DFT results

TiNbRh4Al2 in Pmm2 | HSE06 (remark: doubtful: it includes the strain energy of another functional's geometry) | ΔH$_f$ -0.8 eV/atom
Sc$_2$Cd in Cmcm | PBEsol | volume 22 Å³ per atom
Ba$_3$As$_6$N$_8$O$_6$ in P-3 | r²SCAN | ΔH$_f$ -1.0 eV/atom
Sr$_2$CrO$_2$Cl$_2$ in I4/mmm, in the Sr$_2$CoO$_2$Cl$_2$ lattice | PBEsol | maximum atom-resolved spin moment 3.011 μB
Mg$_2$Hg$_3$Se$_3$Te$_2$ in R3m, biaxial ε$_∥$ = +1.5%, (0001) plane | PBEsol | calculated band gap 0.0 eV
Ca$_6$S$_5$Se in C2/m, at 6 gigapascals | PBEsol+D3(BJ) | calculated band gap 2.0 eV
BSF in P3m1 | r2SCAN+D3(BJ) | lowest optical phonon frequency at Γ (imaginary shown as negative) 250.8 cm-1 | directionally averaged lattice thermal conductivity κ$_L$ at room temperature 24.30 W/m·K | lattice thermal conductivity κ$_⊥$ (normal to c) at room temperature 35.17 W/m·K | κ$_L$,c(300 K) 2.548 W/m·K | direction-averaged lattice contribution to the thermal conductivity at room temperature with every element isotopically pure 24.79 W/m·K
CdAs$_2$ in I4$_1$22, -0.75% [110] uniaxial strain | PBEsol | calculated smallest direct gap 0.808 eV
Mg$_3$Y$_2$Lu in P4/mmm | r²SCAN | ΔH$_f$ -0.1 eV/atom
LaSF in R-3m | r²SCAN | volume 23 Å³ per atom [observed: LaSF (P4/nmm): volume 18.96 Å³/atom (diffraction)]
Cs$_2$TaNbO$_6$ in R3m | LDA | conduction-band effective mass 1.16 mₑ
Sc$_3$Pt$_2$ in P-3m1 | HSE06 | average DOS within approximately ±0.2 eV of the Fermi level 0.451 states/eV per atom
CoAg$_7$ in I4/mmm | MACE-MPA-0 (machine-learned potential) (remark: not the ground state) | second-order elastic constant C$_{44}$ 44.21 GPa | Poisson's ratio ν$_H$ in the Hill approximation 0.353 | polycrystalline longitudinal sound velocity 3.605 km/s | shear sound speed (polycrystalline) 1.718 km/s | Debye temperature from elastic wave velocities 222.8 K
Mg$_6$PdIn$_2$ in P-62m | r²SCAN | average DOS within approximately ±0.2 eV of the Fermi level 0.324 states/eV per atom
zinc-blende AlN, -3% [110] uniaxial strain | r²SCAN | crystal density 3.320 g/cc | nearest-neighbor distance averaged over all atoms 1.875 angstrom | shortest N nearest-neighbour distance 1.875 angstrom | longest center-to-vertex distance in the N coordination polyhedron 1.889 angstrom | average strain perpendicular to the loading direction 0.656 % [observed: unstrained AlN (hexagonal, P63mc): density 3.26 g/cm³ (theoretical)]
YNiGa in P-6m2 | optPBE-vdW | average DOS within approximately ±0.2 eV of the Fermi level 0.780 states/eV per atom | Fermi velocity averaged over the Fermi surface 4.361 10⁵ m/s
TiPdSi in P-6m2 | PET-OMAD-S (machine-learned potential) | ΔH$_f$ -0.8 eV/atom
ScAlN$_2$ in R-3m, -0.8% [11-20] uniaxial strain | SCAN+rVV10 | E(ε) − E(0) 0.902 meV/atom | stress along the uniaxial loading direction (positive for tension) -3.469 GPa
HgMg3Se3Te in P3m1, -2.4% biaxial strain in the (11-20) plane | PBEsol (remark: without LO-TO splitting) | highest optical phonon frequency at Γ 285 cm-1
RhPt$_5$ in C2/m, +2.4% [100] uniaxial strain | r²SCAN | volume 15 Å³ per atom
Mg$_3$In$_2$O$_6$ in R3m | PBEsol | lowest optical phonon frequency at Γ (imaginary shown as negative) 57.56 cm-1 | average high-frequency dielectric constant 3.944 | mean long-wavelength refractive index 1.986
CrSe$_2$ in Pa-3, in the CrS$_2$ lattice | PBEsol (remark: without LO-TO splitting) | highest optical phonon frequency at Γ 378 cm-1
NiO$_2$F$_2$ in P-1, -2.4% [010] uniaxial strain | rVV10 | volume 11 Å³ per atom
Ba2La4SO7 in R3m, +1.5% biaxial strain in the (0001) plane | r2SCAN+SOC | volume 22 Å³ per atom